{"compound": "P₃Cl", "space_group": "Cmc2₁, orthorhombic", "method": "r2SCAN+D3(BJ)", "remark": "without LO-TO splitting", "ω_max(Γ) [1/cm]": 486}
{"compound": "SrSn₂Se₃", "space_group": "P-3m1, trigonal", "method": "PET-OMAD-S (machine-learned potential)", "remark": "without LO-TO splitting", "ω_max(Γ) [1/cm]": 164}
{"compound": "double perovskite Ba2MgWO6", "space_group": "Fm-3m", "method": "PBEsol", "remark": "without LO-TO splitting", "ω_max(Γ) [1/cm]": 806, "measured": "highest zone-centre phonon 812 cm⁻¹ (powder, Raman)"}
{"compound": "MnCo₃Ga₄", "space_group": "P4/mmm, tetragonal", "method": "PBEsol", "remark": "without LO-TO splitting", "ω_max(Γ) [1/cm]": 264}
{"compound": "Ti₃GaC", "space_group": "Cmcm, orthorhombic", "system": "ε_[001] = -1.6%, uniaxial", "method": "MACE-MPA-0 (machine-learned potential)", "remark": "without LO-TO splitting", "ω_max(Γ) [1/cm]": 502}
{"compound": "tetragonal potassium niobium oxide", "system": "ε_[001] = -4.5%, uniaxial", "method": "PET-MAD-S 1.6 (machine-learned potential)", "remark": "without LO-TO splitting", "ω_max(Γ) [1/cm]": 468, "measured": "unstrained KNbO3 (orthorhombic perovskite, Amm2): highest zone-centre phonon 601 cm⁻¹ (ceramic, Raman)"}
{"compound": "SrTlAlTeSe₃", "space_group": "Aem2, orthorhombic", "method": "r²SCAN", "remark": "without LO-TO splitting", "ω_max(Γ) [1/cm]": 362}
{"compound": "RbTaAs2", "space_group": "I-42d", "system": "on the lattice of KTaAs2", "method": "HSE06", "remark": "without LO-TO splitting", "ω_max(Γ) [1/cm]": 315}